AgTi4Zn (No. 123) was studied in PBEsol, where its elastic constant C33 equals 148.4 GPa, its elastic constant C44 equals 97.30 GPa, its Voigt-Reuss-Hill Poisson ratio ν_VRH equals 0.312, its longitudinal sound speed in the polycrystalline material equals 5.600 km s⁻¹, its polycrystalline transverse sound velocity equals 2.926 km s⁻¹ and its Debye temperature from elastic constants equals 385.6 K. Within PBEsol, the (11-20) surface plane of AcCuF6 (No. 166) (d_slab = 7.1 Å) is found to have an E_surf of 0.31 J/m^2. A neutral missing nitrogen atom (VN) (next to 4 Hf and 2 Sc) in Hf3N4Sc (No. 221) (cell size N_atoms = 32) was studied in PBEsol, where its electronic DOS in a window of about ±0.4 eV centered on the Fermi energy equals 0.302 states/eV per atom. The (010) surface plane of MoTa5 (No. 65) (d_slab = 13.8 Å) was studied in HSE06 (remark: doubtful: it includes the strain energy of another functional's geometry), where its E_surf equals 2.79 J/m^2. Within HSE06, CCrFe2Sn (No. 123) is found to have an electronic DOS in a window of about ±0.4 eV centered on the Fermi energy of 0.355 states/eV per atom, a spin polarization around the Fermi energy of -31.11 % and a highest spin magnetic moment among all atomic sites of 2.784 Bohr magnetons. The (001) surface plane of AuBiTe (No. 198) (d_slab = 13.8 Å) was studied in r2SCAN, where its vacuum work function equals 4.33 eV. Within vdW-DF3-opt2, LaRh9Sc2 (No. 12) is found to have an electronic DOS in a window of about ±0.4 eV centered on the Fermi energy of 1.018 states/eV per atom. Within r2SCAN, a substitutional carbon impurity at the nitrogen site (CN) in AlIn5NP5 (No. 1) (1/4 substitution) is found to have a substitutional energy of 2.17 eV. AsO8VY2 (No. 119) was studied in PBEsol (remark: without LO-TO splitting), where its highest-frequency Γ mode without LO–TO splitting equals 895 1/cm. The (110) surface plane of IrPtSi (No. 216) (d_slab = 6.0 Å) was studied in PBEsol (remark: doubtful), where its electronic DOS in a window of about ±0.2 eV centered on the Fermi energy equals 0.655 states/eV per atom. A substitutional bismuth impurity at the titanium site (BiTi) in HfN4Ti4 (No. 87) (1/16 substitution) was studied in LDA (remark: doubtful: it includes the strain energy of another functional's geometry), where its substitutional energy equals 8.54 eV. Within PBEsol, VMo2CrN4 (P-6m2) is found to have an electronic DOS in a window of about ±0.2 eV centered on the Fermi energy of 0.464 states/eV per atom, a Voigt–Reuss–Hill shear modulus of 250.2 GPa, an aggregate Young's modulus Y (VRH) of 614.3 GPa, an elastic constant C11 of 646.9 GPa, an elastic constant C12 of 197.7 GPa and an elastic constant C13 of 217.1 GPa. Measurements on SrGa4O7 (C2/c) find a = 13.462, b = 9.22, c = 5.708 Å (powder XRD, on the paper's own axes). Within HSE06, SrGa4O7 (C2/c) is found to have a length of lattice vector a of 13.51 Å, a b of 9.238 Å, a c-axis length of 5.719 Å and a ∠(a, c) of the conventional cell of 105.8 degrees. Within HISS, C2MnO6 (No. 148) is found to have a net magnetic moment μ of 0.33 μB/atom. Within r2SCAN, a neutral missing arsenic atom (VAs) (next to 4 Ga) in As6BGa4In (No. 115) (24 atoms per supercell, pure elements as reference) is found to have a formation enthalpy of 3.37 eV. Within MS-B86bl, the (110) surface plane of Nb5Ru3 (No. 123) (d_slab = 11.2 Å) is found to have a vacuum work function of 4.11 eV.